DFT results

CoAlCl6 (space group C2, monoclinic), nanosheet, 1 layer
functional: GW (G0W0@r2SCAN)
calculated band gap: 4.87 eV

nickel perrhenate (space group P-3m1, trigonal)
functional: rVV10
calculated band gap: 1.70 eV

MgPb2I6 (space group C2/m, monoclinic), nanosheet, 1 layer
functional: r2SCAN+D3(BJ)
calculated band gap: 3.07 eV

(11-20) BaSrPdAl surface (space group R3m, rhombohedral), 6.6 Å film
functional: HSE03
calculated band gap: 0.00 eV

CsCl-type CaPd (space group Pm-3m, cubic)
functional: HISS
calculated band gap: 0.00 eV

(010) Cu2InSe2S surface (space group Cc, monoclinic), 5.9 Å film
functional: HSE12s
calculated band gap: 0.00 eV

(10-11) zinc metagermanate ilmenite surface, 4.1 Å film
functional: r2SCAN
calculated band gap: 2.84 eV

La2AgSi, thin film exposing the (010) face, about 9 Å thick (on the ordered crystal's own axes), with Cu for the outermost Ag
functional: PBEsol
calculated band gap: 0.00 eV

Zr2NbPd (space group P4/mmm), (110) surface, 7.1 Å film
functional: HSE06
calculated band gap: 0.00 eV

(100) Ba2HfSe4 surface (space group I4/mmm, tetragonal), 7.7 Å film
functional: HSE06
calculated band gap: 1.60 eV

(110) WPd2Ag surface (space group P4/mmm, tetragonal), 3.9 Å film
functional: HSE06
calculated band gap: 0.00 eV

(10-10) Fe3Sn surface (space group P63/mmc, hexagonal), 13.9 Å film
functional: HSE06
calculated band gap: 0.00 eV

(100) Cd2ZnSeTe2 surface (space group Cmc21, orthorhombic), 19.8 Å film
functional: HSE06
calculated band gap: 2.05 eV

ordered PbSnSe0.5S1.5 (space group Cmmm, orthorhombic)
functional: CAM-B3LYP
calculated band gap: 2.41 eV

CsKNaUCl6 (space group F-43m)
functional: HISS
calculated band gap: 3.30 eV

SrCaTe4 (space group P4/nbm)
functional: HSE06
calculated band gap: 0.78 eV

Mg2PtAg3 (space group P2/m, monoclinic)
functional: HSE06
calculated band gap: 0.00 eV

(110) Mn2AlSi surface (space group P4/mmm, tetragonal), 4.1 Å film
functional: HSE06
calculated band gap: 0.00 eV

CeTiGe (space group I4/mmm)
functional: HSE06
calculated band gap: 0.00 eV
experiment: CeTiGe (P4/nmm): band gap = 0 eV (a metal, no gap)

(100) HfAg3 surface (space group P4/nmm, tetragonal), 9.6 Å film
functional: r2SCAN
calculated band gap: 0.00 eV

(110) Sc2PdCu2 surface (space group I4/mmm, tetragonal), 11.6 Å film
functional: r2SCAN
calculated band gap: 0.00 eV

(110) ordered Zr0.8Ti0.2N surface (space group I4/m, tetragonal), 10.0 Å film
functional: HSE06
calculated band gap: 0.00 eV

ordered CuZn1.5Hg0.5BSe4 (space group C2, monoclinic)
functional: HSE06
calculated band gap: 1.63 eV

HfVSnS6 (space group Cm, monoclinic), nanosheet, 2 layers
functional: r2SCAN+D3(BJ)
calculated band gap: 0.23 eV